Simulation summary

PET-OMAD-S+D3(BJ) (machine-learned potential) predicts that HfGeTi2O8 [Pmm2] (remark: doubtful: it relaxed to a cell whose proportions differ from the given one's by over 8%) has a V/N of 10.3 Å^3/atom.
GGA-PBEsol gives Sn2KRbO3 [R-3m] (+0.5% biaxial strain in the (0001) plane) a lowest q = 0 optical phonon frequency ν_opt (minus sign if imaginary) of -42.81 cm-1.
GLLB-SC predicts that CdPbSSe [Pmm2] has a m_e* of 0.36 m₀.
r²SCAN gives GaAlYLaO6 [R3] a m_e* of 0.64 m₀.
GGA-PBE predicts that ordered Sn0.5Si0.5O2 [C2] (+1.5% biaxial strain in the (100) plane) has a first-shell Si bond distance (max.) of 1.642 Å and a lattice strain Δd/d_0 of the (100) planes of -0.286 %.
HSE06@PBE predicts that LuLiO2 [I41/amd] has a calculated electronic band gap of 6.45 eV.
PBE+U predicts that SnMn3Cs2F12 [R-3m] has a lattice parameter a of 7.719 Å and a lattice constant c of 19.91 Å.
LDA gives ordered ZnSe0.25Te0.75 [Pm] a V/N of 25.9 Å^3/atom.
RPBE predicts that CdZn2Hg3S3Se3 [P31m] has a m_e* of 0.04 m₀.
GGA-PBEsol predicts that CdZnSeTe [R3m] has a formation energy per atom of -0.49 eV/atom.
rigid-ion Morse (force field) predicts that cubic SrTiO3 [Pm-3m] (-3% biaxial strain in the (111) plane) has a V/N of 11.5 Å^3/atom. Measurements on unstrained SrTiO3 (Pm-3m) find a volume of 11.91 Å³/atom (diffraction).
GGA-PBE predicts that α-quartz GeO2 [P3221] has a formation energy per atom of -1.61 eV/atom. As measured, it has a formation enthalpy of -540.1 kJ/mol, or -1.8658 eV/atom (quartz form, 298 K).
LDA gives w-BN [P63mc] (remark: without LO-TO splitting) a highest optical phonon frequency at Γ of 1133 cm-1. Experimentally, BN (hexagonal layered (h-BN), P63/mmc) has a highest zone-centre phonon of 1365 cm⁻¹ (powder, Raman spectroscopy).
PBE+D3(BJ) gives In3Se2S [Cm] (+1% biaxial strain in the (100) plane) a harmonic average of the effective mass of holes over crystal directions of 0.148 m₀, an E_strain of 0.944 meV per atom and an avg. in-plane stress (+ = tension) of 0.546 GPa.
LDA predicts that SnSiC2 [P3m1] has a V/N of 12.9 Å^3/atom.
GGA-PBEsol predicts that CuAuCs6O2 [P-6m2] (+1% biaxial strain in the (0001) plane) has a lattice parameter a of 7.810 Å, a density ρ of 4.930 g cm⁻³, a mean nearest-neighbour (NN) spacing of 2.992 Å, a minimum first-shell distance around Cs of 2.763 Å and a first-shell Cs bond distance (max.) of 2.763 Å.